Computed values

We ran SevenNet-0 (machine-learned potential) on RbSrAu$_{10}$ [P6/mmm] and found that its volume is 22.6 Å³/atom. We ran PBE on Na$_2$TaNbO$_6$ [R3] and found that its elastic constant C44 is 24.70 GPa, its highest zone-centre vibration of the computed cell is 766.7 cm⁻¹, its Poisson's ratio (Hill average) is 0.290, its longitudinal speed of sound in a polycrystal is 5.011 km/s, its transverse speed of sound in a polycrystal is 2.727 km/s and its elastic Debye temperature is 382.2 K. When KInTe$_2$ [I4/mcm] is calculated with AM05, the volume is 34.9 Å³/atom. Experiment gives it a volume of 33.78 Å³/atom (296 K, diffraction). When the (11-20) surface of ScGaN2 [P3m1] (6.7 Å film) is calculated with LDA (remark: doubtful: it includes the strain energy of another functional's geometry), the surface energy is 1.69 J/m2. We ran PET-OMAD-S (machine-learned potential) on a neutral Al-on-Hf antisite (Al$_\text{Hf}$) in HfZr$_2$AlC$_4$ [Pmmm] (32-atom cell, chemical potentials of the pure elements) and found that its formation energy is 3.90 eV. When Sc substituting for Hf (Sc$_\text{Hf}$) in HfTiGe$_2$Si$_2$ [F222] (25% Sc-doped) is calculated with r²SCAN+D3(BJ)-ATM, the density of states within about 0.4 eV of the Fermi level is 0.351 states/eV per atom. When SnSiO4 [P2] is calculated with HSE06@PBE, the calculated band gap is 4.54 eV. We ran PBEsol on MoO3 [P4/nmm] and found that its highest zone-centre vibration of the computed cell is 980.0 cm⁻¹.